r2SCAN meta-GGA predicts that matlockite-type BaBrF in P4/nmm has a calculated energy band gap of 5.4 eV. Measurements on it find a band gap of 8.3 eV (excitation spectrum threshold).

r2SCAN+rVV10 gives SrBi2 in C2/m a B0 of 33 GPa.

r2SCAN+rVV10 gives InGa₂P₃ in Imm2, No. 44 a total magnetic moment per atom of 0.0 μB per atom.

r2SCAN meta-GGA gives SnSb₂Te₄ in R3̄m, No. 166 a formation energy of -0.2 eV atom⁻¹. In experiments on it, the formation enthalpy is -140.4 kJ/mol (298 K, EMF).

r2SCAN+U predicts that spinel cobalt chromite has a formation energy of -2.1 eV atom⁻¹. Measurements on CoCr2O4 (Fd-3m) find a formation enthalpy of -1432.2 kJ/mol (spinel, 298 K).

HSE06 hybrid DFT predicts that AlGeTe3 in P-31m has a calculated energy band gap of 1.7 eV.

Boltzmann equation in r2SCAN+U gives Fe₅(PO₄)₄ in P1̄, No. 2 a κC/(κP + κC) at room temperature (r2SCAN+U phonon BTE) of 21.55 % and a mean phonon Γ/ω (r2SCAN+U, 300 K) of 3.8 %.

r2SCAN meta-GGA predicts that Fe3Co4Ge in P4/mmm has a maximum local moment m_max of 3.15 μ_B, a saturation magnetisation μ_0M_s of 1.99 T, an abs(P(EF)) of 28 % and a ferromagnetic stabilization energy relative to the lowest competing magnetic order of 191 meV per magnetic atom.

r2SCAN meta-GGA predicts that Sr4Nb5O15 in C2/m has a modulus of rigidity (G) of 103 GPa and a modulus of elasticity of 262 GPa.

HSE06 hybrid DFT gives CsErCdTe₃ in Cmcm, No. 63 (temperature: 300) a HSE06 BTE lattice thermal conductivity κL in the best-conducting direction at room temperature of 1.02 W/m·K, an isotropic average of κl at room temperature in the absence of isotopic disorder (HSE06 Boltzmann transport calculation) of 0.63 W/m·K, a Γ_4ph/Γ_total of heat-carrying modes (300 K, BTE, HSE06) of 22.9 %, a cutoff MFP giving half of the total lattice thermal conductivity at room temperature by the BTE with the HSE06 hybrid functional of 7.5 nm, a 300 K lattice thermal conductivity (LTC) along a from the Peierls–Boltzmann equation using HSE06 of 1.02 W/m·K and a κ_lat along the b axis at room temperature from the phonon Boltzmann equation in HSE06 of 0.24 W/m·K.

r2SCAN meta-GGA predicts that 2H-TaSe2 in P63/mmc has a transparency bandwidth above the lowest plasmon energy of 0.50 eV, a width of the hyperbolic energy window of 0.49 eV, a chroma C* of 7, a L* value of 59, an a* (CIE 1976 L*a*b*) of -4 and a CIE b* of -5.

r2SCAN+U gives Ni₄Ta₂O₉ in P3̄c1, No. 165 a V/N of 11 Å^3/atom.